Crystal & Space group & Case & Theory & Remark & Ionization energy [eV] & measured \\
\hline
CsCl(110) & Pm$\bar{3}$m, cubic & 8.4 Å film & LDA & - & 5.6 & CsCl (Pm-3m): ionisation energy = 7.71 eV (photoelectric threshold) \\
Ge & P43212 & (001) surface, 8.8 Å film, hydrogen-capped & HSE06@PBE & - & 5.5 & - \\
ordered AlP$_{0.5}$As$_{0.5}$(11$\bar{2}$0) & P3m1, trigonal & 11.9 Å film & PBEsol & - & 5.5 & - \\
Zr3HfSe8 & Pmm2 & sheet, 2 layers & HSE06@PBE & doubtful & 6.3 & - \\
SrAgSF(100) & P4/nmm, tetragonal & 8.1 Å film & rSCAN & - & 4.0 & - \\
corundum-type In2O3 & R-3c & (0001) surface, 9.7 Å film & PBEsol & - & 6.6 & In2O3 (Ia-3): ionisation energy = 8.15 eV \\
α-SnO & P4/nmm & sheet, 3 layers & rVV10 & - & 4.5 & SnO (P4/nmm): ionisation energy = 4.65 eV (film, p-type, measured in air, photoelectron spectroscopy in air) \\
GeSi2N4 & P21/m & (010) surface, 7.4 Å film & PBEsol & - & 5.9 & - \\
B2 KI(110) & - & 6.1 Å film & r2SCAN & - & 5.4 & KI (Fm-3m): ionisation energy = 7.19 eV (photoelectric threshold) \\
Sb2SeTe2 & - & sheet & PBEsol & doubtful & 5.0 & - \\
germanane (GeH) & P$\bar{3}$m1, trigonal & nanosheet, 2 layers & LDA & - & 5.0 & - \\
In$_{2}$CS(11$\bar{2}$0) & P3m1, trigonal & 3.8 Å film & LDA & - & 5.5 & - \\
orthorhombic SrZrO$_{3}$(001) & Pnma, orthorhombic & 8.6 Å film & r²SCAN+rVV10 & - & 6.1 & - \\
cubic ZrOS(001) & - & 8.6 Å film & LDA & - & 5.1 & - \\
Ga$_{3}$PAs$_{2}$(11$\bar{2}$0) & P3m1, trigonal & 9.9 Å film & PBEsol & - & 5.0 & - \\
ZrS$_{2}$(100) & Pca2$_{1}$, orthorhombic & 9.6 Å film & LDA & - & 4.6 & ZrS2 (P-3m1): ionisation energy = 6.9 eV (single crystal, (001) face, photoemission threshold) \\
Ti2Cl3Br3 & - & sheet & r²SCAN+rVV10 & doubtful & 5.8 & - \\
TeSe & C2 & (100) surface, 22.0 Å film & PBEsol & - & 5.3 & - \\
TaVO5 & P21/m & (010) surface, 7.4 Å film & LDA+U & - & 6.7 & - \\
ordered Sc$_{0.5}$In$_{0.5}$N(110) & P4/mmm, tetragonal & 4.6 Å film & PBEsol & - & 3.8 & - \\
Hf6S10TeSe & - & sheet & PBE & - & 5.7 & - \\
In$_{3}$As$_{2}$Sb(100) & I$\bar{4}$m2, tetragonal & 6.6 Å film & LDA & - & 4.8 & - \\
GeSb$_{2}$Te$_{4}$ & R3m, rhombohedral & nanosheet, 1 layer & rev-vdW-DF2 & doubtful & 4.7 & - \\
GeO & P4/nmm, tetragonal & nanosheet, 5 layers & LDA & - & 5.1 & - \\
CuPt-ordered Ga$_{0.5}$Al$_{0.5}$As(11$\bar{2}$0) & - & 8.0 Å film & PBE & - & 5.2 & - \\
cubic Ag$_{2}$O(111) & Pn$\bar{3}$m, cubic & 10.9 Å film & PBE+D4 & - & 5.0 & - \\
MgCdSe2 & I-42d & (110) surface, 4.2 Å film & PBE0@PBE & - & 7.1 & - \\
NaTaO3 & Cmcm & (100) surface, 3.6 Å film & PBEsol & - & 6.5 & - \\
HfSSe & - & nanosheet & PBE & - & 5.8 & - \\
ordered In$_{0.5}$Ga$_{0.5}$Se$_{0.5}$Te$_{0.5}$ & - & nanosheet & HSE06@PBE & doubtful & 5.8 & - \\
HfZrO4 & P21/m & (010) surface, 5.4 Å film & LDA & - & 5.7 & - \\
SiO$_{2}$(110) & I$\bar{4}$, tetragonal & 18.8 Å film & LDA & - & 8.4 & SiO2 (amorphous): ionisation energy = 9.4 eV \\